Simulation summary

r2SCAN+U predicts that Ba4Ni3O9 (P321) has a density of 6.35 g cm⁻³ and an E_hull (compound itself excluded from the hull) of -6 meV atom⁻¹.
Boltzmann equation in PET-MAD, on a structure that the potential relaxed and DFT didn't predicts that Li2MgSiS4 (I-42m) (temperature: 300) has an average lattice thermal conductivity at 300 K from the Boltzmann transport equation with a machine-learned potential of 14.35 W/m·K, a MLIP-BTE lattice thermal conductivity κL in the best-conducting direction at 300 K of 16.38 W/m·K, a smallest principal value of the MLIP-based BTE lattice thermal conductivity tensor at 300 K of 10.29 W/m·K, a MLIP-based Boltzmann-transport lattice thermal conductivity anisotropy (highest/lowest direction) at 300 K of 1.59, an average isotopically pure lattice thermal conductivity at 300 K (BTE, machine-learning potential) of 14.68 W/m·K and an average phonon broadening relative to mode frequency at 300 K from the BTE with a machine-learning force field of 0.81 %.
r2SCAN with independent particles and r2SCANh's gap predicts that InGa2N3 (Cc) (gap: own, wavelength: 1550, thickness: 500) has a polarization-dependent absorption edge shift of 0.04 eV, an optical absorption coefficient α at 1550 nm of 0.00 per μm, a photovoltaic efficiency limit for an absorber thickness of 500 nm of 24.9 % and an ε∞ (IPA) of 5.71. Experiment gives InGa2N3 (alloy, P63mc) an electronic permittivity of 5.48 (film, NIR-UV spectroscopic ellipsometry).
r2SCAN+rVV10 gives MgTiSb2F12 (P3) a rigidity modulus of 12 GPa and a Young's modulus E of 32 GPa.
DFT (r2SCAN) predicts that Li2MgSi (F-43m) (temperature: 300) has a κL,c(300 K) from DFT (r2SCAN) + phonon BTE of 3.34 W/m·K.
r2SCAN+rVV10 predicts that the (01-14) surface of MoTc (P-3m1) has a γ_surf of 3.32 J/m².
hybrid DFT (HSE06) predicts that CsRbHfO3 (Pnma) (temperature: 300) has a lattice thermal conductivity along the most conductive direction at 300 K from the Boltzmann transport equation with HSE06 of 1.98 W/m·K, an orientation-averaged phonon thermal conductivity at 300 K excluding phonon-isotope scattering (BTE with the HSE06 hybrid functional) of 1.19 W/m·K, a fraction of the scattering of heat-carrying phonons arising from four-phonon (4ph) processes in an HSE06 Boltzmann transport calculation at 300 K of 15.9 %, a phonon MFP at 50% of cumulative κL at 300 K from the HSE06 Boltzmann transport equation of 2.4 nm, a BTE-calculated a-axis lattice thermal conductivity κL at T = 300 K at the HSE06 level of 0.83 W/m·K and a bb component of the lattice thermal conductivity tensor at 300 K (BTE with HSE06 force constants) of 1.98 W/m·K.
DFT (r2SCAN) gives Hf(CN2)2 (Pbcn) an electronic contribution to the dielectric constant from r2SCAN of 4.10.